Crystal, Symmetry, Case, observed, Method, Remark, Result
CsAsH2, Cm, -, -, PBEsol, without LO-TO splitting, top zone-centre optical mode 2064 1/cm
CdZn4Se4Te, "R3m, No. 160", -, -, r2SCAN, -, a-axis lattice constant 4.113 Å; cell length c 51.13 Å; ρ_calc 5.436 g/cc; mean nearest-neighbour (NN) spacing 2.496 Å; smallest first-neighbour distance of tellurium 2.629 Å; maximum distance from Te to its first-shell neighbors 2.738 Å
HfTa2C3, Immm, -, -, TM, -, electronic density of states near the Fermi level (within about 0.2 eV) 0.273 states/eV per atom
PdF4, "Fdd2, No. 43", +0.8% biaxial strain in the (001) plane, unstrained PdF4 (Fdd2): volume 12.57 Å³/atom (diffraction), r2SCAN, -, volume 13 Å³/atom
Cu2NiSn, "P4/mmm, No. 123", -, -, MACE-MPA-0 (machine-learned potential), without LO-TO splitting, top zone-centre optical mode 205 1/cm
SiN2, "Pa-3, No. 205", -1% uniaxial strain along [111], -, N12, without LO-TO splitting, top zone-centre optical mode 1039 1/cm
SrCuNiZn2, "Cmcm, No. 63", -, -, r2SCAN, -, electronic density of states near the Fermi level (within about 0.2 eV) 0.499 states/eV per atom
InSbS3, "C2/m, No. 12", -, -, r2SCAN+rVV10, -, me* 0.45 m_0
ScV3Ru4, "P4/mmm, No. 123", -, -, HSE06, -, volume 14 Å³/atom
Hf2Zr2TiCrN6, "C2, No. 5", -, -, r2SCAN+rVV10, not the ground state, electronic density of states near the Fermi level (within about 0.4 eV) 0.324 states/eV per atom; spin polarisation near the Fermi level 8.73 %; max. atomic spin moment ms 2.384 μB
Sc2Se, "I4/mmm, No. 139", -, -, PBEsol, -, lowest zone-centre optic mode frequency (negative when imaginary) 117.5 1/cm
3R-NbSe2, R3m, -1% uniaxial strain along [11-20], -, r2SCAN+D3(BJ), without LO-TO splitting, top zone-centre optical mode 286 1/cm
C15 NbCr2, -, +1% biaxial strain in the (001) plane, -, HISS, -, calculated band-gap energy 0.0 eV
W2Ru5Al, "Amm2, No. 38", -, -, r2SCAN, -, electron-phonon coupling strength λ 0.579; electronic MFP λe (T = 300 K) 2.887 nm
MgAgAlTe3, Cm, -, -, PBEsol, -, lowest zone-centre optic mode frequency (negative when imaginary) 31.40 1/cm
Ca2P, "Pnnm, No. 58", on the lattice of Sr2P, -, HSE06, -, electronic density of states near the Fermi level (within about 0.2 eV) 0.681 states/eV per atom